With DFT-PBEsol, we obtain for the (111) surface of NaTl-type LiZn [Fd-3m] (10.5 Å film) a mean nearest-neighbor separation of 2.578 Å, a distance between the top and bottom atomic planes of the slab of 9.756 Å and a minimum interatomic distance of 2.461 Å.

Calculations on BaTeS2(1 0 0) [P-421m] (10.8 Å film) with MACE-MPA-0+D3(BJ) (machine-learned potential) yield a surface energy σ of 0.54 J/m^2.

With WC, we obtain for hafnium substituting for zirconium in TiZrCN [R3m] (1 in 7) (remark: doubtful: it includes the strain energy of another functional's geometry) a substitutional energy of -0.16 eV.

Calculations on the (001) surface of MgZn2O3 [Immm] (18.0 Å film) with HSE06@PBE yield a theoretical smallest valence-to-conduction band gap at the same k-point of 2.632 eV. In the lab, MgZn2O3 (alloy, P63mc) shows a band gap of 3.99 eV (film, optical transmission).

With DFT-PBEsol, we obtain for a neutral titanium-on-germanium antisite defect (site 3 of 3) in Ti4Ge3Si5 [C2] (36-atom cell, from the pure elements) an energy of formation of 0.59 eV.

With DFT-PBE, we obtain for the (111) surface of NiSi2 [Fm-3m] (12.5 Å film) a density of states within about 0.2 eV of the Fermi energy of 0.313 states/eV per atom.

With rSCAN, we obtain for the (0001) surface of corundum-type In2O3 [R-3c] (9.6 Å film) an ionization potential of 6.70 eV. When In2O3 (Ia-3) is measured, the ionisation energy is 8.15 eV.

Calculations on NdAu2Si2 [I4/mmm] with DFT-PBEsol (remark: not the ground state) yield a unit cell dimension a of 4.266 Å, a c of 10.19 Å, a calculated density of 10.64 g/cm³, a mean nearest-neighbor separation of 2.593 Å and a minimum interatomic distance of 2.323 Å. Experimentally, it has a = 4.276 Å (ThCr2Si2 type, X-ray powder diffraction).

Calculations on a neutral Sc vacancy (site 3 of 3) in Sc5GaN6 [P-3m1] (48-atom cell, from the pure elements) with DFT-PBEsol (remark: doubtful) yield an energy of formation of 9.88 eV.

With DFT-PBE, we obtain for titanium substituting for gallium in In3GaO6 [R3] (1 in 4) a theoretical largest energy gap near the Fermi level of 1.275 eV and a theoretical occupied-unoccupied gap of 0.000 eV.

Calculations on rock salt scandium nitride(0 0 1) [Fm-3m] (18.0 Å film) with DFT-r2SCAN yield an E_vac − E_CBM of 3.48 eV.

With DFT-PBE, we obtain for gallium substituting for germanium in Ge2SiN4 [I-42d] (1 in 8) (remark: doubtful: it includes the strain energy of another functional's geometry) a substitutional energy of 0.72 eV.

Calculations on the (110) surface of MgV2O6 [C2/m] (13.0 Å film) with DFT-PBE yield an E_vac − E_CBM of 5.23 eV.

With DFT-PBEsol, we obtain for cobalt(II) selenide(11-20) [P63/mmc] (3.5 Å film) a mean nearest-neighbor separation of 2.301 Å, a distance between the top and bottom atomic planes of the slab of 2.284 Å and a minimum interatomic distance of 2.301 Å.

Calculations on BiSb2Te3 [P3m1] with PBE+D3(BJ) yield a unit cell dimension a of 4.337 Å and a c of 23.48 Å.

With HSE06@PBE, we obtain for PbGe2SiO8 [C2] (remark: doubtful) a theoretical largest energy gap near the Fermi level of 3.259 eV.

With DFT-r2SCAN, we obtain for zirconium substituting for hafnium in o-hafnium oxide [Pca21] (1 in 8) a theoretical largest energy gap near the Fermi level of 4.749 eV and a theoretical occupied-unoccupied gap of 4.749 eV. Experiment gives undoped HfO2 (phase not stated) a band gap of 5.65 eV (300 K).

Calculations on fluorine substituting for oxygen (site 2 of 4) in MgZnW2O8 [P2] (1 in 16) with DFT-PBEsol (remark: doubtful: it includes the strain energy of another functional's geometry) yield a substitutional energy of 0.67 eV.

With MACE-MPA-0 (machine-learned potential), we obtain for Pb3CdTe4 [R-3m] a bulk modulus B0 of 40 GPa.

With DFT-HSE06, we obtain for calcium hexaboride(1 1 0) [Pm-3m] (8.8 Å film) a theoretical electronic band gap of 0.00 eV. Experiment gives bulk CaB6 (Pm-3m) a band gap of 1.0 eV.

Calculations on the (10-10) surface of Al6SbP2As3 [P31m] (18.1 Å film) with DFT-PBEsol yield a mean nearest-neighbor separation of 2.407 Å, a distance between the top and bottom atomic planes of the slab of 16.59 Å and a minimum interatomic distance of 2.296 Å.

With DFT-r2SCAN, we obtain for the (1 1 0) surface plane of diamond (carbon) (7.5 Å film, hydrogen-capped) a z_max − z_min of the non-H nuclei in the slab of 6.250 Å and a closest contact distance among atoms other than hydrogen of 1.522 Å.

With DFT (LDA), we obtain for molybdenum mononitride [P63/mmc] a unit cell dimension a of 2.816 Å and a c of 11.24 Å.

With MS2, we obtain for rock salt rubidium chloride(0 0 1) [Fm-3m] (13.4 Å film) an E_vac − E_CBM of 0.85 eV. In the lab, RbCl (Fm-3m) shows an electron affinity of 0.5 eV (film, photoelectric yield with synchrotron radiation).